1. cubic CsLiMoO4: PBE0@PBE calculated band gap 6.8 eV; vs measured: optical gap 4.2 eV (single crystal, optical absorption edge)
2. S3 W1 [#129], under 4.5 GPa: DFT (LDA) calculated band gap 0.0 eV
3. cubic WO3, (001) plane strained biaxially by +0.5%: PBE0@PBE calculated band gap 2.8 eV; vs measured: unstrained WO3 (γ, monoclinic I): band gap 2.6 eV (298 K)
4. α-NaFeO2-type KBiS2, P2/m atomic arrangement with 50% mixed pairs: PBE+D4 calculated band gap 1.5 eV; vs measured: KBiS2 (R-3m): optical gap 1.55 eV (at room temperature, by diffuse reflectance, on a powder)
5. LaYO3 [P3m1], at 5 GPa: GW (G₀W₀@PBE) calculated band gap 5.9 eV
6. Ba2 Hf1 O6 Zr1 [#225], in the Ba2ZrTiO6 lattice: DFT-HSE06 calculated band gap 5.1 eV
7. Fe1 La1 O3 [#221]: MS2 calculated band gap 0.0 eV
8. Al5 As4 P1 [#160], +3% biaxial strain parallel to (0001), zero out-of-plane strain: DFT-PBE calculated band gap 1.4 eV
9. Ba3 N1 [#193]: AM05 calculated band gap 0.0 eV; vs measured: band gap 0 eV (metallic, no gap)
10. Hf1 S2 Se2 Zr1 [#1], P1 atomic arrangement with 67% mixed pairs: GLLB-SC calculated band gap 3.4 eV
11. Hf1 N2 W1 [#187], (0001) plane strained biaxially by -2.4%: DFT-r2SCAN calculated band gap 0.0 eV
12. C, two-dimensional (2D) nanosheet, under an in-plane biaxial strain of +1.2%: DFT-PBEsol calculated band gap 0.0 eV